Task: estimate the DFT (PBEsol) result for a neutral Y-on-La antisite in LaYAl2O6 (R32) (40-atom cell, from the pure elements).
Answer: formation energy E_f 0.02 eV

Q: What does PBE+D3 give for a nanosheet of BiSb5Se6Te3?
A: The ionization potential (IP) is 5.54 eV.

Q: What does DFT (PBE) give for the Na3HF2(001) surface (C2/m, monoclinic) (6.3 Å thick layer)?
A: The slab thickness d between the centres of the outermost atoms is 5.367 Å and the min. internuclear distance is 2.211 Å.

Q: What does PBE+rVV10L give for C40 niobium digermanide?
A: The calculated energy band gap is 0.00 eV.
Experimentally, it has a band gap of 0 eV (a metal, no gap).

Task: estimate the DFT (PBE) result for Zn_Cd in spinel cadmium aluminate (Fd-3m, cubic) (1 out of 8).
Answer: energy of substitution -1.21 eV

Task: estimate the DFT (LDA) result for the TiNbRu2(110) surface (Fm-3m, cubic) (8.7 Å thick layer) (remark: doubtful: it includes the strain energy of another functional's geometry).
Answer: surface energy σ 2.65 J m⁻²

Q: What does DFT (PBEsol) give for a neutral Au-on-Sb antisite in Y3Au3Sb4 (I-43d) (40-atom cell, from the pure elements)?
A: The formation energy E_f is 1.29 eV.

Q: What does HSE06@PBE give for a nanosheet of 1T-tin diselenide (N = 5 layers)?
A: The calculated direct band gap is 1.413 eV.
In the lab, bulk SnSe2 (CdI2 type, P-3m1) shows a smallest direct gap of 1.97 eV (single crystal, 77 K, allowed direct transitions, optical absorption edge).

Q: What does PET-OMat-S (machine-learned potential) give for Al_Cd in Pd5CdSe (P4/mmm, tetragonal) (1 out of 4)?
A: The energy of substitution is -1.34 eV.

Task: estimate the EAM (force field) result for the dhcp aluminum(0001) surface (P63/mmc, hexagonal) (7.1 Å thick layer).
Answer: surface energy σ 0.58 J m⁻²
Measurements on Al (Fm-3m) find a mean surface energy of 1.14 J/m² (in ultra high vacuum or helium).

Task: estimate the rev-vdW-DF2 result for O substituting for Cl in Cs2LiInCl6 (Fm-3m) (8.33% O).
Answer: total magnetic moment per cell 1 Bohr magnetons and maximum spin magnetic moment on a single atom 0.674 Bohr magnetons

Q: What does DFT (PBE) give for neutral In_P in In4PN3 (P-43m, cubic) (32-atom supercell) (remark: doubtful: the moment doesn't fit the electron count, so bands are partly filled on this k-mesh)?
A: The total magnetic moment per cell is 2.965 Bohr magnetons and the maximum spin magnetic moment on a single atom is 0.442 Bohr magnetons.

Task: estimate the SevenNet-0 (machine-learned potential) result for PbSi2Ge3 (Imm2, orthorhombic).
Answer: atomic volume 25.6 Å3/atom

Q: What does DFT (PBEsol) give for LiBeIrCu (F-43m, cubic)?
A: The DOS near EF (about ±0.4 eV) is 0.259 states/eV per atom.

Task: estimate the DFT (PBEsol) result for the ordered In0.5Ga0.5P0.5Sb0.5(11-20) surface (R3m, rhombohedral) (8.4 Å thick layer).
Answer: electron affinity (EA) 4.00 eV

Task: estimate the rSCAN result for ordered Cs1.5Rb0.5Se3 (Cm, monoclinic) (remark: doubtful: it includes the strain energy of another functional's geometry).
Answer: energy relative to the composition-weighted average of Rb2Se3 and Cs2Se3 in their Cmc21 forms 7.582 meV per atom